DFT (PBE) gives hexagonal ordered Si₀.₅Sn₀.₅ (P6₃mc, no. 186) (ε_biax = +0.5% in the (0001) plane) (remark: without LO-TO splitting) a highest zone-center phonon frequency of 333 cm-1.

r2SCAN meta-GGA predicts that an atomically thin sheet of WSeTe (+2.4% in-plane biaxial strain) (remark: without LO-TO splitting) has a highest zone-center phonon frequency of 274 cm-1.

DFT-LDA gives CdI2-type stannic selenide (ε_biax = -1% in the (0001) plane) (remark: without LO-TO splitting) a highest zone-center phonon frequency of 250 cm-1.

Experiment gives CoSi (B20 cubic, P213) a highest zone-centre phonon of 423.4 cm⁻¹ (single crystal, 40 K, inelastic neutron scattering). r2SCAN meta-GGA gives CsCl-type CoSi (Pm-3m) (remark: without LO-TO splitting) a highest zone-center phonon frequency of 294 cm-1.

DFT (PBEsol) predicts that NbMo (Pm-3m) (remark: without LO-TO splitting) has a highest zone-center phonon frequency of 258 cm-1.

rev-vdW-DF2 gives B1 zirconium(III) nitride (remark: without LO-TO splitting) a highest zone-center phonon frequency of 494 cm-1.

PET-OMAD-S (machine-learned potential) gives BaZrAg2Sb4 (P4mm) (remark: without LO-TO splitting) a highest zone-center phonon frequency of 162 cm-1.

PET-OMat-S (machine-learned potential) predicts that trigonal InGaPSb (P3m1, no. 156) (ε_biax = -2.4% in the (0001) plane) (remark: without LO-TO splitting) has a highest zone-center phonon frequency of 319 cm-1.

PET-OMat-S (machine-learned potential) predicts that trigonal hafnium titanium aluminum nitride (HfTi₃AlN₃) (P3̄m1, no. 164) (remark: without LO-TO splitting) has a highest zone-center phonon frequency of 561 cm-1.

SevenNet-l3i5 (machine-learned potential) gives rhombohedral lead aluminum zirconium oxide (PbAl₂ZrO₆) (R32, no. 155) (remark: without LO-TO splitting) a highest zone-center phonon frequency of 740 cm-1.

Experiment gives GaP (zinc blende, F-43m) a highest zone-centre phonon of 367.3 cm⁻¹ (300 K, Raman scattering). optB88-vdW gives hexagonal gallium monophosphide (P6₃/mmc, no. 194) (remark: without LO-TO splitting) a highest zone-center phonon frequency of 430 cm-1.

r2SCAN meta-GGA gives tetragonal silver aluminum gallium sulfide (Ag₂AlGaS₄) (I4̄, no. 82) (remark: without LO-TO splitting) a highest zone-center phonon frequency of 433 cm-1.

Experiment gives unstrained NiS (R3m) a highest zone-centre phonon of 370 cm⁻¹ (Raman). r2SCAN meta-GGA predicts that α-nickel sulphide (P6₃/mmc, no. 194) (ε_biax = +1.2% in the (0001) plane) (remark: without LO-TO splitting) has a highest zone-center phonon frequency of 291 cm-1.

PET-OMAD-S (machine-learned potential) predicts that trigonal Au-Cu-Sn compound AuCuSn₂ (P3̄m1, no. 164) (remark: without LO-TO splitting) has a highest zone-center phonon frequency of 209 cm-1.

DFT (PBEsol) predicts that tetragonal Rb₂SnBrClI₄ (I4mm, no. 107) (remark: without LO-TO splitting) has a highest zone-center phonon frequency of 263 cm-1.

PET-OMat-S (machine-learned potential) gives V3Ti2Ge3 (P63/mcm) (remark: without LO-TO splitting) a highest zone-center phonon frequency of 411 cm-1.